We ran GGA-PBEsol on RhCo2Ni (space group Pmm2) (+0.75% biaxial strain in the (001) plane) and found that its longest distance from Co to its first shell of neighbours is 2.604 Å and its strain normal to the (001) plane is -0.578 %.
We ran RPA@r2SCAN on tetragonal NbNi (space group P4/mmm, #123) and found that its energy of formation is -0.14 eV per atom. In experiments on Nb6.5Ni6.5 (alloy, R-3m), the formation enthalpy is -293.8 kJ/mol (calorimetry).
When monoclinic SrLaAgZn (space group Pm, #6) (Pm order with 50% unlike pairs) is calculated with GGA-PBEsol, the density of states within about 0.4 eV of the Fermi level is 0.898 states/eV per atom and the energy relative to the Amm2 order is -10.12 meV/atom.
When NbRh2Zn (space group I4/mmm) is calculated with GGA-PBEsol, the bulk modulus is 233 GPa.
When monoclinic InBiSb2S3Te3 (space group Pm, #6) is calculated with r2SCAN+D3(BJ), the median energy of the optical transitions is 2.366 eV.
We ran MACE-MPA-0 (machine-learned potential) on rhombohedral CoNi3Ag4 (space group R3m, #160) and found that its elastic constant C44 is 35.79 GPa, its Poisson's ratio (Hill average) is 0.336, its longitudinal speed of sound in a polycrystal is 4.401 km/s, its transverse speed of sound in a polycrystal is 2.190 km/s and its elastic Debye temperature is 299.5 K.
When Ba2Mg6Si2Ge (space group Amm2) is calculated with PET-OMat-S (machine-learned potential), the volume is 26.2 Å³ per atom.
We ran rev-vdW-DF2 on triclinic AuSe2Br6 (space group P-1, #2) (at 2 GPa) and found that its volume is 27.5 Å³ per atom.
We ran MACE-MPA-0 (machine-learned potential) on orthorhombic TiNiGe4 (space group F222, #22) and found that its energy of formation is -0.15 eV per atom.
When trigonal TiWN2 (space group P3m1, #156) (+1.6% uniaxial strain along [1-100]) is calculated with GGA-PBEsol, the lattice constant a is 3.081 Å, the lattice constant c is 11.60 Å, the density is 9.153 g/cm³, the mean distance to the nearest neighbour is 1.942 Å, the shortest distance from W to its first shell of neighbours is 1.935 Å and the longest distance from W to its first shell of neighbours is 2.089 Å.
When monoclinic ordered PdTe0.5Se1.5 (space group Pc, #7) is calculated with rev-vdW-DF2, the volume is 21.2 Å³ per atom.
We ran r²SCAN on tetragonal Rb3AlF6 (space group I4/m, #87) and found that its energy of formation is -3.41 eV per atom.